First-principles data

Compound & Space group & Theory & Volume [Å³ per atom] & measured \\
\hline
Mn4Co3Ni & I4/mmm & r²SCAN & 11.7 & - \\
C$_7$H$_6$BrNO & P2$_1$2$_1$2$_1$ & r²SCAN+rVV10 & 10.6 & - \\
K & Im$\bar{3}$m & r²SCAN & 76.4 & volume 75.62 Å³/atom (diffraction) \\
SrAgIn$_3$ & Cmcm & r²SCAN & 26.7 & - \\